Task: estimate the GGA-PBE result for orthorhombic potassium niobate (at a (100) biaxial strain of -1%).
Answer: computed max. energy gap near EF 1.684 eV and computed energy gap between occupied and unoccupied states 1.684 eV

Q: What does GGA-PBE give for chalcopyrite lithium thioindate?
A: The computed max. energy gap near EF is 2.159 eV and the computed energy gap between occupied and unoccupied states is 2.159 eV.
Measurements on LiInS2 (Pna21) find a band gap of 3.57 eV (298 K).

Task: estimate the HSE result for Ta at the W position in WMoO6 in P4mm, no. 99 (1 out of 4).
Answer: computed max. energy gap near EF 0.937 eV, computed energy gap between occupied and unoccupied states 0.000 eV, total spin magnetic moment of the cell 1 μ_B and largest single-site spin moment (m_max) 0.102 μ_B

Task: estimate the PBE0@PBE result for Te substituting for S in MoSSe in P-6m2 (1 in 8).
Answer: computed max. energy gap near EF 1.778 eV and computed energy gap between occupied and unoccupied states 1.778 eV
In experiments on MoSSe (P3m1), the optical gap is 1.68 eV (film, 1 layer, photoluminescence).

Q: What does vdW-DF give for MnPS3 in C2/m?
A: The computed max. energy gap near EF is 1.098 eV and the computed energy gap between occupied and unoccupied states is 1.098 eV.
Experiment gives MnPS3 (C2/m) an optical gap of 3.0 eV (monoclinic).

Q: What does DFT-LDA give for Cu at the Mg position (site 1 of 2) in Mg2SnSiN4 in I-4, no. 82 (1 out of 8)?
A: The computed max. energy gap near EF is 1.531 eV and the computed energy gap between occupied and unoccupied states is 0.000 eV.

Q: What does rev-vdW-DF2 give for tungstenite (tungsten disulfide) in P6_3/mmc, no. 194?
A: The computed max. energy gap near EF is 0.964 eV and the computed energy gap between occupied and unoccupied states is 0.964 eV.
Measurements on WS2 (P63/mmc) find a band gap of 1.35 eV (2H).

Q: What does WC give for SnSiC2 in P6_3mc, no. 186?
A: The computed max. energy gap near EF is 1.538 eV and the computed energy gap between occupied and unoccupied states is 1.538 eV.

Task: estimate the PW91 result for BaSrScTaO6 in F-43m, no. 216.
Answer: computed max. energy gap near EF 3.096 eV and computed energy gap between occupied and unoccupied states 3.096 eV

Q: What does HSE03 give for Cl substituting for S in WSSe in P-3m1 (1 in 8)?
A: The computed max. energy gap near EF is 0.692 eV, the computed energy gap between occupied and unoccupied states is 0.000 eV, the total spin magnetic moment of the cell is 1 μ_B and the largest single-site spin moment (m_max) is 0.209 μ_B.
When WSSe (P3m1) is measured, the optical gap is 1.9 eV (film, 1 layer, 0 K, photoluminescence).

Q: What does revTPSS give for Sn at the Sc position (site 2 of 2) in Sc3AlN4 in I4/mmm, no. 139 (1 out of 12)?
A: The computed max. energy gap near EF is 0.596 eV and the computed energy gap between occupied and unoccupied states is 0.000 eV.

Task: estimate the HSE06@PBE result for a neutral Cd interstitial in cubic cadmium sulfide in F-43m, no. 216 (calculated in a cell of 32 atoms).
Answer: computed max. energy gap near EF 1.391 eV and computed energy gap between occupied and unoccupied states 1.028 eV
Experiment gives undoped CdS (F-43m) a band gap of 2.5 eV.